DFT results

Task: estimate the r²SCAN's bands with HSE06's correction to the gap (with spin-orbit coupling) result for Na2PdH6 in Fm-3m (temperature: 300, doping: 20).
Answer: calculated band gap with spin-orbit coupling, negative for an overlap 3.83 eV

Task: estimate the a learned potential, quasi-harmonic to first order, on a structure that the potential relaxed and DFT didn't result for Nb5Co3B10 in C2/m.
Answer: mean linear thermal expansion at 300 K by a learned potential 5.6 10⁻⁶/K, mean linear thermal expansion from 300 to 1000 K by a learned potential 7.1 10⁻⁶/K, mean Grüneisen parameter at 300 K by a learned potential 1.57 and thermal pressure coefficient at 300 K by a learned potential 4.75 MPa/K

Q: What does r²SCAN give for In2Sn in I4/mmm?
A: The magnetic moment is 0.00 μB/atom.

Task: estimate the r²SCAN result for CuTlInGa3 in P4/nmm.
Answer: logarithmic mean energy of the phonons that couple in r2SCAN 5.9 meV, London penetration depth without defects in r2SCAN 40 nm, coherence length without defects in r2SCAN 251 nm, spread of the superconducting gap over the Fermi surface in r2SCAN 46 % and product of λ and the phonons' mean square energy in r2SCAN 91 meV²

Task: estimate the r²SCAN result for KCuO2 in Cmcm.
Answer: formation energy -1.06 eV/atom

Q: What does HSE give for NaCa2AgAs2 in Pmc21?
A: The magnetic moment is 0.00 μB/atom.

Q: What does r²SCAN+rVV10 give for KInI2Br2 in Cc?
A: The magnetic moment is 0.00 μB/atom.

Task: estimate the r²SCAN result for Na3AlF6 in P21/c.
Answer: density 3.02 g/cm³, energy above competing phases -34 meV/atom and cohesive energy 4.61 eV/atom
In the lab, it shows a density of 2.9 g/cm³ (monoclinic, 293 K).

Q: What does r²SCAN+rVV10 give for RbAgSe4 in P212121?
A: The lowest frequency by r2SCAN with dispersion forces among the optical phonons at the zone's centre and the waves that double the cell is 16 cm⁻¹.

Task: estimate the r²SCAN result for AuCrSeS in R3m.
Answer: electron effective mass 0.68 m_e

Q: What does r²SCAN+rVV10 give for Rb2(NO2)Br in Amm2?
A: The magnetic moment is 0.00 μB/atom.

Q: What does r²SCAN give for ZnGa2AsP2H3Se in Cmc21?
A: The electronic permittivity by r2SCAN is 6.65.

Q: What does HSE give for Li5AgAs2 in Pmmn?
A: The formation energy is -0.68 eV/atom.

Q: What does an independent-particle absorption spectrum (r²SCAN+rVV10, shifted to HSE06's gap) give for Rb4BeP2 in R-3m (remark: by direct transitions alone, 0.78 eV above the indirect gap)?
A: The photon energy at which absorption reaches 1 per μm is 2.45 eV.

Q: What does r²SCAN+rVV10 give for Cs3Sc3Zr2S10 in Cm (remark: without LO-TO splitting)?
A: The highest zone-center phonon is 349 cm-1.

Q: What does r²SCAN+rVV10 give for Hg4O in Pmma?
A: The volume is 23.3 Å³/atom.

Q: What does r²SCAN, for the best-conducting or the mean polarisation give for Ba2Pd4Sb2Te in P-3m1 (remark: above a zero of ε1 at 2.32 eV that is too damped to count)?
A: The energy of the lowest plasmon for the best-conducting or the mean polarisation is 10.76 eV.

Task: estimate the r²SCAN result for CaMg4Pd in Cmcm.
Answer: volume 23.6 Å³/atom

Q: What does r²SCAN+rVV10, from the Fermi surface give for RbK2PtGe4 in Pmmn?
A: The mean plasma frequency is 3.11 eV.

Q: What does an independent-particle absorption spectrum (r²SCAN+rVV10, shifted to HSE06's gap) give for wurtzite ZnO in P63mc?
A: The birefringence at 589 nm is 0.003, the refractive index at 589 nm is 2.05 and the calculated height of the onset of absorption above the band gap is 0.01 eV.
In experiments on it, the size of the birefringence is 0.016 (zincite, at 589 nm, uniaxial positive) and the refractive index is 2.029 (wurtzite, 300 K, one of two principal indices).

Q: What does r²SCAN give for AuVO3 in C2/m?
A: The electronic permittivity is 6.50.

Task: estimate the r²SCAN+rVV10 result for AgZn2GaTe4 in I-42m.
Answer: formation energy -0.41 eV/atom

Task: estimate the GGA-PBE result for Nb2Pd2Zn in I4/mmm.
Answer: spin polarisation of the current, negative for the minority spin 0.0 %

Task: estimate the vdW-DF3-opt2 result for Li3Ag3H2 in R-3m.
Answer: formation energy -0.27 eV/atom

Task: estimate the r²SCAN+rVV10 result for LiCeNS in P4/nmm.
Answer: magnetic moment 0.00 μB/atom

Task: estimate the r²SCAN+rVV10 result for Y5Ir3 in P63/mcm.
Answer: density 9.19 g/cm³, energy above competing phases 46 meV/atom, cohesive energy 6.32 eV/atom and states at Fermi level 0.61 per eV per atom

Task: estimate the r²SCAN+rVV10 result for TlCu2Se2 in I4/mmm.
Answer: least plasma energy over polarisations 2.08 eV, share of sunlight that a flat surface absorbs 61 %, plasmonic quality −ε1/ε2 at 633 nm 0.00, reflectance at 633 nm 28 %, transmittance of daylight through a film 10 nm thick 51 % and contrast of the reflectance between polarisations at 633 nm 8 points

Task: estimate the r²SCAN result for LiRa3Au in P-6m2.
Answer: density 5.94 g/cm³, cohesive energy 2.18 eV/atom and states at Fermi level 0.44 per eV per atom

Q: What does GGA-PBEsol give for Y4IrI5 in C2/m?
A: The volume is 32.8 Å³/atom.

Task: estimate the r²SCAN result for Li2PdSn2 in I41/amd.
Answer: share of sunlight that a flat surface absorbs 32 %, plasmonic quality −ε1/ε2 at 633 nm 1.18, reflectance at 633 nm 67 %, transmittance of daylight through a film 10 nm thick 56 %, contrast of the reflectance between polarisations at 633 nm 13 points and ratio of the second-greatest to the greatest of the three principal plasma energies 1

Q: What does harmonic phonons (r²SCAN+U, with PBEsol+U's Born charges) give for FeF2 in Pbca?
A: The lowest optical phonon at Γ (negative if imaginary) by r2SCAN+U is 113 cm⁻¹, the highest phonon at Γ without the LO shift by r2SCAN+U is 453 cm⁻¹, the lowest phonon among the waves that double the cell (negative if imaginary) by r2SCAN+U is 88 cm⁻¹, the most imaginary phonon (negative, or 0 if there is none) by r2SCAN+U is 0 cm⁻¹, the top of the phonon spectrum by r2SCAN+U is 522 cm⁻¹ and the mean phonon frequency by r2SCAN+U is 258 cm⁻¹.
As measured, FeF2 (P42/mnm) has a highest zone-centre phonon of 496 cm⁻¹ (polarized Raman scattering at room temperature).

Q: What does r²SCAN give for Ag2HgI3Cl in P1?
A: The density is 5.48 g/cm³, the energy above competing phases is 15 meV/atom and the cohesive energy is 2.03 eV/atom.